| Formula | Symmetry | measured | Method | Remark | Result |
|---|---|---|---|---|---|
| TlCl | Cmcm | TlCl (Pm-3m): bulk modulus = 23.6 GPa | r2SCAN+rVV10 | - | slope of Eg versus pressure -159 meV/GPa; calculated ∂Eg/∂(ln V) 3.77 eV; calculated direct band gap deformation potential ∂Eg,dir/∂ln V 2.32 eV; bulk modulus (K) 23.7 GPa |
| ordered NbTe0.5S1.5 | Pm | - | r2SCAN+rVV10 | - | slope of Eg versus pressure -17.3 meV/GPa; calculated ∂Eg/∂(ln V) 0.56 eV; calculated direct band gap deformation potential ∂Eg,dir/∂ln V 0.31 eV; relative change in magnetic moment per unit volumetric strain, (dM/M)/(dV/V) 0.69; bulk modulus (K) 32.1 GPa |
| TlSmP2Se6 | P21 | - | r2SCAN+rVV10 | 4f levels left out | slope of Eg versus pressure -92.1 meV/GPa; calculated ∂Eg/∂(ln V) 2.65 eV; calculated direct band gap deformation potential ∂Eg,dir/∂ln V 2.14 eV; bulk modulus (K) 28.8 GPa |
| SmCrO4 | I4122 | - | r2SCAN+U | 4f levels left out; 4f moments left out | slope of Eg versus pressure 2.6 meV/GPa; calculated ∂Eg/∂(ln V) -0.33 eV; calculated direct band gap deformation potential ∂Eg,dir/∂ln V 0.24 eV; relative change in magnetic moment per unit volumetric strain, (dM/M)/(dV/V) 0.36; bulk modulus (K) 130 GPa |
| Ba(NH3)(BH4)2 | Pnma | - | r²SCAN | - | slope of Eg versus pressure -72.8 meV/GPa; calculated ∂Eg/∂(ln V) 1.19 eV; calculated direct band gap deformation potential ∂Eg,dir/∂ln V 1.11 eV; bulk modulus (K) 16.4 GPa |
| BaAu2Se2 | I41/amd | - | r2SCAN+rVV10 | - | slope of Eg versus pressure -64.7 meV/GPa; calculated ∂Eg/∂(ln V) 2.24 eV; calculated direct band gap deformation potential ∂Eg,dir/∂ln V 2.24 eV; bulk modulus (K) 34.6 GPa |
| Au2S | Cmcm | Au2S (cubic cuprite-type, Pn-3m): bulk modulus = 16.4 GPa (powder, 300 K, diamond-anvil cell synchrotron XRD) | r²SCAN | - | slope of Eg versus pressure -33.8 meV/GPa; calculated ∂Eg/∂(ln V) 2.10 eV; calculated direct band gap deformation potential ∂Eg,dir/∂ln V 1.82 eV; bulk modulus (K) 62.3 GPa |
| ZnNiCr4O8 | Cm | - | r2SCAN+U | - | slope of Eg versus pressure -0.4 meV/GPa; calculated ∂Eg/∂(ln V) 0.07 eV; calculated direct band gap deformation potential ∂Eg,dir/∂ln V 0.05 eV; relative change in magnetic moment per unit volumetric strain, (dM/M)/(dV/V) 0.22; bulk modulus (K) 198 GPa |
| La2NiGaSe5 | Cmc21 | - | r²SCAN | - | slope of Eg versus pressure 1.4 meV/GPa; calculated ∂Eg/∂(ln V) -0.07 eV; relative change in magnetic moment per unit volumetric strain, (dM/M)/(dV/V) 0.52; bulk modulus (K) 49.4 GPa |
| Ti(TeO3)2 | P21/c | - | r²SCAN | - | slope of Eg versus pressure -14.0 meV/GPa; calculated ∂Eg/∂(ln V) 0.49 eV; calculated direct band gap deformation potential ∂Eg,dir/∂ln V 1.90 eV; bulk modulus (K) 35.2 GPa |
| BiCuO3 | P21/c | - | r²SCAN | - | slope of Eg versus pressure -11.8 meV/GPa; calculated ∂Eg/∂(ln V) 0.54 eV; calculated direct band gap deformation potential ∂Eg,dir/∂ln V 0.98 eV; bulk modulus (K) 45.9 GPa |
| Ag2BeSiSe4 | I-4 | - | r²SCAN | - | slope of Eg versus pressure 52.6 meV/GPa; calculated ∂Eg/∂(ln V) -3.25 eV; calculated direct band gap deformation potential ∂Eg,dir/∂ln V -3.25 eV; bulk modulus (K) 61.8 GPa |